Computed values

L12 MnNi₃ by WC -> average DOS within approximately ±0.2 eV of the Fermi level 1.139 states/eV per atom, spin polarization ratio near the Fermi energy 12.99 %, maximum spin magnetic moment on a single atom 2.957 μB; vs expt.: ordered moment 3.2 μB (for Mn, ordered alloy)
scandium orthotantalate (space group Cmmm) by GW (G0W0@PBE) -> calculated VBM–CBM gap 4.04 eV
Si5C4Ge (space group Cm) by PBE+D3 -> average DOS within approximately ±0.2 eV of the Fermi level 0.105 states/eV per atom
HgCuO (space group Cmme) by GGA-PBEsol -> calculated VBM–CBM gap 0.00 eV
cesium hexabromostannate(IV) (space group Fm3̄m), lattice parameters set to Cs₂SnI₆ values by r2SCAN+SOC -> incompressibility 1 GPa
Mg3As2 (space group Pn-3m), +0.8% biaxial strain in the (001) plane by GGA-PBEsol -> average volume per atom 23.6 A^3/atom; vs expt.: unstrained Mg3As2 (Pn-3m): volume 22.70 Å³/atom (diffraction)
TlFeHf₂F₁₁ (space group C2/m) by PBE+U -> average volume per atom 16.4 A^3/atom
Hf₂NbCN₂ (space group I4mm) by GGA-PBE -> average DOS within approximately ±0.2 eV of the Fermi level 0.290 states/eV per atom
NiCu₃ (space group Pm3̄m) by CHGNet 0.3.0 (machine-learned potential) -> lowest zone-center optical phonon frequency (negative if imaginary) 133.4 cm^-1
In2AlAs2Sb (space group Imm2), +2% uniaxial strain along [001], other dimensions held by CHGNet 0.3.0 (machine-learned potential) (remark: without LO-TO splitting) -> highest optical phonon frequency at Γ 254 cm^-1
ZrOs (space group Pm-3m) by GGA-PBEsol (remark: doubtful) -> ⟨vF⟩ 7.165 10⁵ m/s
LaScAl₂O₆ (space group P3̄m1), +0.5% (101̄0) biaxial strain by PBE0 -> calculated VBM–CBM gap 5.81 eV
Pb₂ZrNbO₆ (space group P4mm), -1.2% (001) biaxial strain by GGA-PBEsol -> calculated VBM–CBM gap 0.00 eV
ordered In₀.₅Ga₀.₅P (space group P3m1), -1.2% (0001) biaxial strain by GFN1-xTB (tight binding) -> E(ε) − E(0) 3.161 meV/atom, direction-averaged in-plane stress σip (positive for tension) -1.773 GPa
Li₃NbS₄ (space group P4̄3m) by r²SCAN -> average volume per atom 27.7 A^3/atom
AlTaN₂O (space group Fmmm) by optB88-vdW (remark: doubtful) -> average DOS within approximately ±0.2 eV of the Fermi level 0.041 states/eV per atom